First-principles data

* In₄GaScAs₆ [Pmm2]: HSE calculated band-gap energy 1.02 eV
* CrAsSiO [Pmmn], spins up-up-down-down: HSE calculated band-gap energy 0.00 eV
* PbSrInSbO6 [F-43m]: HSE calculated band-gap energy 3.22 eV
* CoRh₃Bi₄P₄ [P1], -3% biaxial strain in the (100) plane: r²SCAN calculated band-gap energy 0.00 eV
* Cs2InSb [P21/m], +1% uniaxial strain along [010], other dimensions held: RS-DDH calculated band-gap energy 0.94 eV
* Co₆BPb₂ [P6̄2m]: BLYP calculated band-gap energy 0.00 eV
* PbH₄ [C2/c], at 2 GPa: r2SCAN+D3(BJ) calculated band-gap energy 3.78 eV
* Hf2Ir3Ni4 [C2/m]: optPBE-vdW calculated band-gap energy 0.00 eV
* Fe₅Co₂Pt [R3m], on the lattice of Fe5Co2Ni: GGA-PBEsol calculated band-gap energy 0.00 eV
* Sr6CTeCl6 [P4/mmm], on the lattice of Ca6CTeCl6: GGA-PBEsol calculated band-gap energy 0.00 eV
* TaPd3Si5 [Imm2]: mBEEF calculated band-gap energy 0.00 eV
* C₁₆H₁₀ZnN₄O₂ [P1̄], -2.4% uniaxial strain along [100]: HSE06+D3 calculated band-gap energy 3.45 eV
* Au₂Ag₂Sn₃ [Amm2]: r²SCAN calculated band-gap energy 0.00 eV
* SeO2 [P42/mbc], -3.6% uniaxial strain along [100]: PBE0 calculated band-gap energy 5.67 eV
* ordered Hg₀.₄Mg₀.₆S₀.₈Se₀.₂ [R3m]: HSE12 calculated band-gap energy 1.81 eV
* c-trihafnium tetranitride, -3% biaxial strain in the (110) plane: GW (G₀W₀@PBEsol) calculated band-gap energy 1.63 eV [experiment: unstrained Hf3N4 (I-43d): band gap = 1.8 eV (at an unstated temperature, by x-ray absorption and emission)]
* Ag2MgCl2Br2 [Cmmm]: r²SCAN calculated band-gap energy 1.75 eV
* MoAl₅ [P321]: SCAN calculated band-gap energy 0.00 eV
* C₁₄H₁₆Cl₂N₂O₆ [P1̄]: r2SCAN+D3(BJ) calculated band-gap energy 1.64 eV
* MgCd₂S₃ [P3m1]: PBEsol+D3 calculated band-gap energy 1.72 eV
* Hf₂ZrNbS₈ [P3m1], +0.8% uniaxial strain along [1-100]: r2SCAN+D3(BJ) calculated band-gap energy 0.00 eV
* Ru₇Sn₃ [C2/m]: r2SCAN+SOC calculated band-gap energy 0.00 eV
* CdSiCl6 [R-3]: r²SCAN calculated band-gap energy 2.87 eV
* alpha-Bi₂SeO₅ [Aem2]: r2SCANh calculated band-gap energy 4.05 eV
* Mo₃C₂ [Cmcm]: r²SCAN calculated band-gap energy 0.00 eV [experiment: Mo3C2 (complex hexagonal, P63/mmc): band gap = 0 eV (a metal, no gap)]
* AgIn₈ [I4/mmm]: GGA-PBEsol calculated band-gap energy 0.00 eV
* TaMoN₂ [Pmm2], Pmm2 order with 50% unlike pairs: HSE calculated band-gap energy 0.00 eV
* Sn2BiAsSe2S3 [Cm]: SG4 calculated band-gap energy 0.00 eV
* Ni₃Ag₅ [Cmmm], spins ferromagnetic: WC calculated band-gap energy 0.00 eV
* Rb₂CaF₂I₂ [I4/mmm]: DD-r2SCANH calculated band-gap energy 6.71 eV
* Cd₄Zn₂S₃Se₃ [C2/m]: vdW-DF-cx calculated band-gap energy 0.00 eV
* ordered Si₀.₅Ge₀.₅O₂ [I4̄], +5.4% shear strain between [100] and [001]: GLLB-SC calculated band-gap energy 8.42 eV